DFT results

| Formula | Symmetry | Case | Functional | Remark | Atomic volume [Å3/atom] | measured |
|---|---|---|---|---|---|---|
| Al | Fm-3m | -3.6% uniaxial strain along [111] | WC | doubtful: the k-mesh, or the interpolation on it, may be too coarse | 15.9 | unstrained Al (Fm-3m): volume = 16.60 Å³/atom (diffraction) |
| ZnCdAt4 | P222_1 | - | DFT-LDA | - | 39.6 | - |
| YTlSe2 | P6_3/mmc | -2% biaxial strain in the (0001) plane | r2SCAN meta-GGA | - | 28.4 | - |
| SnPb3Cl8 | Cm | - | GGA-PBEsol | - | 28.6 | - |